We ran HSE06 on rubidium platinocyanide (Rb2Pt(CN)4) (P2_1/c) and found that its calculated VBM–CBM gap is 4.69 eV.

When NaYZn17 (R3m) is calculated with r²SCAN, the calculated VBM–CBM gap is 0.00 eV.

We ran HSE06 on SrCa(O2)2 (C2/m) and found that its calculated VBM–CBM gap is 4.87 eV.

We ran HSE06 on ordered Sb2Se0.75S2.25 (P-1) and found that its calculated VBM–CBM gap is 1.68 eV.

When LaB3O6 (C2/c) is calculated with an optimally tuned hybrid with spin-orbit coupling, the calculated VBM–CBM gap is 9.03 eV.

When BiInS3 (P2_1/m) is calculated with DD-RSH-CAM with spin-orbit coupling, the calculated VBM–CBM gap is 1.55 eV. Experimentally, BiInS3 (Pnma) has a band gap of 1.3 eV (film, 500 nm, optical absorption).

We ran HSE06 on Zn2GeTe4 (I-42m) and found that its calculated VBM–CBM gap is 1.12 eV.

We ran r²SCAN on Ta2Nb3B6 (Cmmm) and found that its calculated VBM–CBM gap is 0.00 eV.

When Ti2TaO6 (P42/mnm) is calculated with r²SCAN, the calculated VBM–CBM gap is 0.00 eV.

When Ti2GeSi (P21/m) is calculated with PBEsol, the calculated VBM–CBM gap is 0.00 eV.

When RbLuZnSe3 (Cmcm) is calculated with r2SCAN+rVV10, the calculated VBM–CBM gap is 2.58 eV.

When LuYO2(O2) (Cm) is calculated with DD-RSH-CAM with spin-orbit coupling, the calculated VBM–CBM gap is 7.38 eV.

We ran HSE06 on SnGe2O6 (Ibam) and found that its calculated VBM–CBM gap is 4.60 eV.

When La2Ni4SnSb3 (P-4m2) is calculated with r²SCAN, the calculated VBM–CBM gap is 0.00 eV.

We ran r²SCAN on LiIn(CO3)2 (R-3) and found that its calculated VBM–CBM gap is 4.18 eV.

We ran r²SCAN on Sr2Au6Si3 (P-62m) and found that its calculated VBM–CBM gap is 0.00 eV.

When KGdS2 (R-3m) is calculated with HSE06, the calculated VBM–CBM gap is 3.30 eV. When KGdS2 (R-3m) is measured, the optical gap is 3.76 eV (at room temperature, from photoluminescence excitation spectra, on an Eu-doped single crystal).

When Te3Se (C2/m) is calculated with r2SCAN+rVV10, the calculated VBM–CBM gap is 0.00 eV.

We ran HSE06 on wurtzite lithium chloride and found that its calculated VBM–CBM gap is 7.41 eV. In experiments on LiCl (rock-salt, Fm-3m), the band gap is 9.5 eV (approximate).

When CsLaCdTe3 (Cmcm) is calculated with r2SCAN+rVV10, the calculated VBM–CBM gap is 2.09 eV.

When Ba3ZnTiWO9 (P3m1) is calculated with HSE06, the calculated VBM–CBM gap is 4.39 eV.

We ran DD-r2SCANH with spin-orbit coupling on Ba3Sc4O9 (R-3m) and found that its calculated VBM–CBM gap is 5.85 eV.

We ran HSE06 on Ag8NiSn3Te4S8 (Cm) and found that its calculated VBM–CBM gap is 0.00 eV.

We ran r²SCAN on Zr2NbSi2 (P4/mbm) and found that its calculated VBM–CBM gap is 0.00 eV.

When La4Pd3Zn (Pmm2) is calculated with r²SCAN, the calculated VBM–CBM gap is 0.00 eV.

When Ag7CuZn16B8O32 (I-42m) is calculated with r2SCANh, the calculated VBM–CBM gap is 0.97 eV.

We ran HSE06 on PtSO4 (C2/c) and found that its calculated VBM–CBM gap is 3.76 eV.

We ran HSE06 on CaGe(BO3)2 (R-3) and found that its calculated VBM–CBM gap is 6.70 eV.

When Y6Bi17RhO36 (P1) is calculated with HSE06, the calculated VBM–CBM gap is 2.34 eV.

We ran r²SCAN on AgCu4Hg8Ga3S16 (I-4) and found that its calculated VBM–CBM gap is 0.00 eV.

When GeAs2Se4 (R-3m) is calculated with DD-RSH-CAM with spin-orbit coupling, the calculated VBM–CBM gap is 0.62 eV.

We ran r²SCAN on Nd2PtSi2 (C2/m) (remark: 4f levels left out) and found that its calculated VBM–CBM gap is 0.00 eV.